{"compound": "wurtzite ZnS", "space_group": "P63mc", "system": "started as wurtzite", "method": "PBE+D3", "volume [Å^3/atom]": 19.9, "experimental value": "volume 19.81 Å³/atom (diffraction)"}
{"compound": "wurtzite carborundum", "system": "uniaxial [1-100] strain of -3%", "method": "DFT-PBE", "volume [Å^3/atom]": 10.3, "experimental value": "unstrained SiC (P63mc): volume 10.34 Å³/atom (diffraction)"}
{"compound": "SnGe", "space_group": "P63mc", "method": "DFT (LDA)", "volume [Å^3/atom]": 28.2}
{"compound": "TaNb3CN3", "space_group": "No. 25", "system": "uniaxial [001] strain of +0.5%", "method": "PET-OMAD-S (machine-learned potential)", "volume [Å^3/atom]": 10.8}
{"compound": "MoNbSi4", "space_group": "Amm2", "method": "PET-MAD-S 1.6 (machine-learned potential)", "remark": "doubtful: it relaxed to a cell whose proportions differ from the given one's by over 8%", "volume [Å^3/atom]": 14.1}
{"compound": "Cd4HgTe5", "space_group": "No. 44", "method": "Stillinger-Weber (force field)", "volume [Å^3/atom]": 33.9}
{"compound": "diamond-cubic Ge", "space_group": "Fd-3m", "method": "LAK", "volume [Å^3/atom]": 24.3, "experimental value": "volume 22.63 Å³/atom (diffraction)"}
{"compound": "TaNbC2", "space_group": "No. 123", "method": "RPBE", "volume [Å^3/atom]": 11.4}
{"compound": "Ga3P2Sb", "space_group": "No. 156", "method": "PET-MAD-S 1.6 (machine-learned potential)", "volume [Å^3/atom]": 22.9}
{"compound": "Heusler MnFe2Si", "method": "DFT-PBEsol", "volume [Å^3/atom]": 10.5, "experimental value": "volume 10.92 Å³/atom (diffraction)"}
{"compound": "rock-salt hafnium(III) nitride", "method": "DFT (r2SCAN)", "volume [Å^3/atom]": 11.5, "experimental value": "volume 11.53 Å³/atom (diffraction)"}
{"compound": "MgZn6O7", "space_group": "No. 8", "system": "+0.5% biaxial strain parallel to (001)", "method": "SevenNet-0 (machine-learned potential)", "volume [Å^3/atom]": 12.4}
{"compound": "CSi3", "space_group": "No. 156", "method": "rSCAN", "volume [Å^3/atom]": 14.7}
{"compound": "ZrNbN2", "space_group": "No. 123", "method": "DFT (r2SCAN)", "volume [Å^3/atom]": 11.4}
{"compound": "GaAlN2", "space_group": "R-3m", "method": "DFT (LDA)", "volume [Å^3/atom]": 8.7}
{"compound": "WTiO4", "space_group": "No. 65", "system": "uniaxial [100] strain of -1%", "method": "DFT-PBE", "volume [Å^3/atom]": 11.0}
{"compound": "SnSi7", "space_group": "No. 156", "system": "uniaxial [0001] strain of +3.6%", "method": "GFN1-xTB (tight binding)", "volume [Å^3/atom]": 23.5}
{"compound": "B2 WMo", "space_group": "Pm-3m", "method": "DFT (r2SCAN)", "volume [Å^3/atom]": 15.8}
{"compound": "Na", "space_group": "I4/mmm", "method": "DFT (LDA)", "volume [Å^3/atom]": 33.3, "experimental value": "Na (Im-3m): volume 37.98 Å³/atom (78 K, diffraction)"}
{"compound": "GaN", "space_group": "P63/mmc", "system": "at 10 GPa", "method": "PET-OMAD-S (machine-learned potential)", "volume [Å^3/atom]": 10.5, "experimental value": "GaN (P63mc) at ambient pressure: volume 11.52 Å³/atom (diffraction)"}
{"compound": "hexagonal lutetium sesquioxide", "system": "-1.5% biaxial strain parallel to (0001)", "method": "LAK", "volume [Å^3/atom]": 12.9, "experimental value": "unstrained Lu2O3 (I213): volume 13.94 Å³/atom (diffraction)"}
{"compound": "Y6ScInN8", "space_group": "C2/m", "system": "+1% biaxial strain in the (001) plane", "method": "PET-OMat-S (machine-learned potential)", "volume [Å^3/atom]": 14.3}
{"compound": "Mg2Zn5O7", "space_group": "No. 160", "system": "P = 8 GPa", "method": "DFT-PBEsol", "volume [Å^3/atom]": 11.2}
{"compound": "Zn2Sb", "space_group": "No. 129", "method": "DFT-PBE", "volume [Å^3/atom]": 21.0}
{"compound": "ZrSi (zirconium monosilicide)", "space_group": "No. 194", "system": "+0.8% biaxial strain parallel to (0001)", "method": "DFT (LDA)", "volume [Å^3/atom]": 19.8, "experimental value": "unstrained ZrSi (Cmcm): volume 17.49 Å³/atom (diffraction)"}
{"compound": "AlSb (aluminium antimonide)", "space_group": "No. 216", "system": "uniaxial [110] strain of -1.6%", "method": "DFT (r2SCAN)", "volume [Å^3/atom]": 29.2, "experimental value": "unstrained AlSb (F-43m): volume 28.86 Å³/atom (diffraction)"}
{"compound": "Mn2Cu3Ga", "space_group": "P63/mmc", "method": "DFT-PBE", "volume [Å^3/atom]": 13.4}
{"compound": "Cs4CdNi3F12", "space_group": "No. 166", "method": "DFT (r2SCAN)", "volume [Å^3/atom]": 16.6, "experimental value": "volume 16.70 Å³/atom (diffraction)"}
{"compound": "BaW6O18", "space_group": "P6mm", "system": "-3% biaxial strain in the (0001) plane", "method": "DFT-PBEsol", "volume [Å^3/atom]": 13.7}
{"compound": "In2NSb", "space_group": "P-4m2", "method": "DFT (r2SCAN)", "volume [Å^3/atom]": 24.0}
{"compound": "Mg2Pt3O8", "space_group": "No. 186", "method": "DFT-PBEsol", "volume [Å^3/atom]": 11.3}
{"compound": "AlB2-type holmium diboride", "system": "+1% biaxial strain parallel to (0001)", "method": "MACE-MPA-0 (machine-learned potential)", "volume [Å^3/atom]": 11.9, "experimental value": "unstrained HoB2 (P6/mmm): volume 11.85 Å³/atom (diffraction)"}